Simulation summary

* ferroelectric orthorhombic zirconium dioxide, -2.4% uniaxial deformation along [100]: r²SCAN atomic volume 11.3 Å3/atom; vs experiment: unstrained ZrO2 (Pca21): volume = 11.28 Å³/atom (diffraction)
* orthorhombic Li4P4SiSn in Amm2, orthorhombic, 3 GPa: GGA-PBE atomic volume 17.5 Å3/atom
* tetragonal AsCoO3 in P4mm, tetragonal, 6 GPa: PET-OMAD-S (machine-learned potential) atomic volume 9.9 Å3/atom
* monoclinic Be3O3SeZn in Pm, monoclinic, -0.75% uniaxial deformation along [100]: GGA-PBEsol atomic volume 10.8 Å3/atom